First-principles data

## Hf2MoMnAl2 in Amm2, -1% biaxial strain in the (010) plane
PET-OMat-S (machine-learned potential) results
strain energy Es: 2.829 meV per atom
mean in-plane stress σ∥ (positive = tensile): -2.704 GPa

## TaNbN2 in Pmm2
DFT (PBE) results
N(E) within ~0.2 eV of EF: 0.061 states/eV per atom
Voigt–Reuss–Hill shear modulus: 226.6 GPa
Young's modulus E in the Hill approximation: 550.8 GPa
Poisson's ratio νH in the Hill approximation: 0.215
polycrystalline longitudinal elastic wave velocity vl: 7.389 km/s
transverse elastic wave velocity in the polycrystal: 4.451 km/s

## GeHgLi2O4 in #20, uniaxially strained by +3% along [010]
DFT (PBE) results
atomic volume: 13.4 Å³/atom

## Mo3NbSe8 in #25, (001) plane strained biaxially by -2.25%
r2SCAN+D3(BJ) results
strain energy Es: 9.053 meV per atom
mean in-plane stress σ∥ (positive = tensile): -3.118 GPa

## IrSi8Ti4W3 in #6, uniaxial [010] strain of +3%, laterally clamped
DFT (PBEsol) results
calculated band gap Eg: 0.00 eV

## hcp Sn in P63/mmc
r2SCAN meta-GGA results
atomic volume: 27.0 Å³/atom
experiment: Sn (I41/amd): volume = 27.05 Å³/atom (diffraction)

## PtS2Se2Sn in #12
revTPSS results
remark: doubtful: it includes the strain energy of another functional's geometry
formation energy per atom: -0.38 eV per atom

## AuLiSnZn in #216, at 1.5 gigapascals
optB86b-vdW results
N(E) within ~0.2 eV of EF: 0.248 states/eV per atom
average electron speed at the Fermi level: 10.50 10⁵ m/s

## As2Ga3Sb in #156, (0001) plane strained biaxially by -2%
DFT (PBE) results
calculated band gap Eg: 0.00 eV

## BaMg2P2 in #164, +2.25% equibiaxial strain in (0001), other strain components zero
r2SCAN meta-GGA results
mh* (harmonic average over directions): 0.370 m_e

## Sn3GeO8 in C2/m, -0.8% uniaxial strain along [010]
PBE0@PBE results
calculated band gap Eg: 3.49 eV

## Ca2MnO6Ti in #123
DFT (PBEsol) results
remark: not the ground state; doubtful: it includes the strain energy of another functional's geometry
formation energy per atom: -2.77 eV per atom

## W3S5Se, sheet
DFT (PBEsol) results
remark: doubtful
E_vac − E_CBM: 3.58 eV

## Ge2Si in #119, (110) plane strained biaxially by -2%
rev-vdW-DF2 results
remark: without LO-TO splitting
highest-frequency Γ mode without LO–TO splitting: 398 cm^-1

## Hf2O8SiTi in #119
r2SCAN meta-GGA results
atomic volume: 11.4 Å³/atom

## AsMnPt in #216
DFT (PBE) results
N(E) within ~0.2 eV of EF: 0.263 states/eV per atom
average electron speed at the Fermi level: 6.443 10⁵ m/s
spin polarization near EF: 90.18 %
largest on-site spin moment: 3.669 Bohr magnetons

## BiCu2S3 in #14
PET-OMat-S (machine-learned potential) results
incompressibility: 51 GPa

## ordered PbZr0.5Ti0.5O3 in #38
revTPSS results
remark: doubtful: it includes the strain energy of another functional's geometry
configurational energy (Pmm2 ordering taken as zero): 5.295 meV per atom

## NiHg4 in Im-3m
r2SCAN meta-GGA results
N(E) within ~0.2 eV of EF: 0.228 states/eV per atom

## KLaRu2O6 in P4/mmm
SevenNet-l3i5 (machine-learned potential) results
incompressibility: 168 GPa

## MnSi in P213, on the lattice of MnGe
DFT (PBEsol) results
average nearest-neighbour interatomic distance: 2.342 Å
average nearest-neighbor distance at the 13-coordinate Si site: 2.692 Å

## BaIr6Si4Ti in #191
DFT (PBEsol) results
remark: doubtful
N(E) within ~0.4 eV of EF: 0.518 states/eV per atom
largest on-site spin moment: 0.692 Bohr magnetons

## Rh2Cu in I4/mcm
MACE-MPA-0 (machine-learned potential) results
atomic volume: 13.7 Å³/atom

## monoclinic AlGaO3
HSE06@PBE results
calculated band gap Eg: 4.87 eV
experiment: AlGaO3 (alloy, R-3c): band gap = 6.45 eV (film, XPS energy-loss onset)

## ordered Mg0.25Zn0.75O in #156, at 12 gigapascals
MACE-MPA-0+D3(BJ) (machine-learned potential) results
atomic volume: 11.2 Å³/atom

## GaScO3 in P3m1
MACE-MPA-0 (machine-learned potential) results
remark: doubtful: the cell is unstable against strain in DFT
single-crystal elastic constant C11: 179.0 GPa
single-crystal elastic constant C12: 213.1 GPa
single-crystal elastic constant C13: 33.88 GPa
single-crystal elastic constant C33: 40.71 GPa
single-crystal elastic constant C44: 31.42 GPa

## ordered Sn0.125Ge0.125Si0.75 in #111
DFT (PBE) results
formation energy per atom: 0.08 eV per atom

## hexagonal close-packed cadmium
AM05 results
atomic volume: 20.7 Å³/atom
experiment: volume = 21.59 Å³/atom (diffraction)

## Al3N5Y2 in #71, keeping the Y2Sc3N5 lattice
PET-MAD-S 1.6 (machine-learned potential) results
min. optical phonon freq. at Γ (imag. as negative): -321.5 cm^-1

## ordered In0.25Ga0.75N in #115, +2.4% equibiaxial strain in (001), other strain components zero
DFT (PBEsol) results
average nearest-neighbour interatomic distance: 2.011 Å
shortest bond length from N to its first coordination sphere: 1.988 Å
longest center-to-vertex distance in the N coordination polyhedron: 2.159 Å

## zircon-type ZrSiO4, (100) plane strained biaxially by +1%
SCAN results
calculated band gap Eg: 5.14 eV
experiment: unstrained ZrSiO4 (body-centred tetragonal, I41/amd): band gap = 6.5 eV (approximate)

## AlB2Cr2 MAB phase
DFT (PBEsol) results
atomic volume: 9.3 Å³/atom